First-principles data

[r2SCAN meta-GGA] RhCu2Ga [P4/mmm]: in-plane ρλ product = 12.72 10⁻¹⁶ Ω m², ρλ along the c-axis = 27.67 10⁻¹⁶ Ω m²
[MACE-MPA-0 (machine-learned potential)] Cu₂Co₂NiTa [Imm2]: bulk modulus B0 = 216 GPa
[r2SCAN meta-GGA] PdPtLu₂ [Fm3̄m]: bulk modulus B0 = 122 GPa
[WC] PtNb [P4/mmm]: DOS within ~0.2 eV of EF = 0.586 states/eV per atom, mean magnitude of the group velocity on the Fermi surface = 6.246 10⁵ m/s
[PET-MAD-S 1.6 (machine-learned potential)] ditantalum pentoxide (Ta₂O₅) [Pmmn], uniaxial [001] strain of +1%: average κL at 300 K = 9.595 W m⁻¹ K⁻¹, average lattice thermal conductivity of the isotopically pure crystal at 300 K = 9.599 W m⁻¹ K⁻¹ [expt.: Ta2O5 (phase not stated): thermal conductivity 0.2 W/(m K) (thin film coating, photothermal displacement)]
[rMS-RPBEl] AgKC₂ [P4/mmm], -1.5% biaxial strain parallel to (110): energy difference ΔE with respect to the unstrained lattice = 5.763 meV atom⁻¹, mean in-plane stress σ∥ (positive = tensile) = -2.339 GPa
[r2SCAN+D3(BJ)] Rb2AuCuSe2 [C2/m], +2% uniaxial strain along [100]: mean electronic dielectric constant ε∞ = 4.417, static refractive index n(0) averaged over directions = 2.102
[PET-OMat-S (machine-learned potential)] RhTeS₂ [C2/m], +2.4% biaxial strain parallel to (001): energy difference ΔE with respect to the unstrained lattice = 9.065 meV atom⁻¹, mean in-plane stress σ∥ (positive = tensile) = 2.721 GPa
[r2SCAN meta-GGA] BiYNa₂Te₄ [P2/m], -1% biaxial strain parallel to (100): energy difference ΔE with respect to the unstrained lattice = 1.114 meV atom⁻¹, mean in-plane stress σ∥ (positive = tensile) = -0.557 GPa
[MACE-MPA-0 (machine-learned potential)] AlTi₄SiC₂ [P6̄m2]: single-crystal elastic constant C44 = 104.9 GPa, ν_VRH = 0.235, polycrystalline P-wave velocity = 8.171 km s⁻¹, S-wave velocity of the polycrystalline material = 4.807 km s⁻¹, elastic-constant Debye temperature TD = 667.8 K
[DFT (PBEsol)] In₂BN₂P [Imm2] (remark: doubtful: the gap is so narrow that the bands may be crossed or inverted): theoretical direct band gap = 0.031 eV
[r2SCAN meta-GGA] Si₃CSn₂ [Imm2]: distance from carbon to the furthest atom in its first coordination sphere = 2.302 Å
[r2SCAN+D3(BJ)] ordered Zr₀.₅Hf₀.₅SeTe [P2/m]: wavenumber of the lowest-lying optical phonon at the Brillouin zone centre (negative if imaginary) = 57.94 cm^-1
[HSE06+D3(BJ)] AuCuF₄ [C2/m] (remark: doubtful: the cell and its end members may not have kept one structure): excess enthalpy over a mechanical mixture of Cmce AuF₂ and Cmce CuF₂ = -31.04 meV atom⁻¹
[r2SCAN meta-GGA] Ge3Si2 [R-3m], +1.5% biaxial strain in the (0001) plane (remark: without LO-TO splitting): top zone-centre optical mode = 464 cm^-1
[DFT-LDA] In2GaAlSb4 [P-4m2]: arithmetic mean of the Voigt and Reuss shear moduli = 26.83 GPa, E_VRH = 68.52 GPa, single-crystal elastic constant C11 = 91.82 GPa, single-crystal elastic constant C12 = 23.39 GPa, single-crystal elastic constant C13 = 38.93 GPa, single-crystal elastic constant C33 = 74.85 GPa
[PET-OMat-S (machine-learned potential)] Nb10SnPb [C2/m]: arithmetic mean of the Voigt and Reuss shear moduli = 55.58 GPa, E_VRH = 149.0 GPa, max. Γ phonon freq. (computed cell) = 234.7 cm^-1, excess enthalpy over a mechanical mixture of Cmmm Nb₅Sn and Cmmm Nb₅Pb = 1.029 meV atom⁻¹, ν_VRH = 0.340, polycrystalline P-wave velocity = 5.008 km s⁻¹
[DFT (PBEsol)] MgCdZnS3 [Cm]: formation energy from the elements = -0.96 eV/atom
[DFT (PBEsol)] BaO [F-43m] (remark: without LO-TO splitting): top zone-centre optical mode = 269 cm^-1 [expt.: BaO (Fm-3m): highest zone-centre phonon 146 cm⁻¹ (infrared TO mode)]
[MS0] gamma′-trinickel aluminide, -0.8% biaxial strain parallel to (001): DOS within ~0.2 eV of EF = 0.375 states/eV per atom, mean magnitude of the group velocity on the Fermi surface = 3.604 10⁵ m/s, spin polarization near EF = -49.84 %, largest local spin magnetic moment μ_spin = 0.384 Bohr magnetons, energy difference ΔE with respect to the unstrained lattice = 1.584 meV atom⁻¹, mean in-plane stress σ∥ (positive = tensile) = -2.799 GPa [expt.: unstrained Ni3Al (cubic Cu3Au type (L1_2), Pm-3m): ordered moment 0.075 μB (for Ni, magnetisation)]
[HSE06 hybrid DFT] In4NAs3 [Amm2], -2.25% biaxial strain in the (001) plane, other dimensions held (remark: without LO-TO splitting): top zone-centre optical mode = 470 cm^-1
[sX-LDA] Bi₂AlScO₆ [Cm]: theoretical band gap = 3.08 eV
[DFT-LDA] CuYOSe [P4/nmm], 7.5 GPa: atomic volume = 14.4 Å³/atom
[DFT (PBEsol)] GaAlMnTi [I4/mmm]: formation energy from the elements = -0.32 eV/atom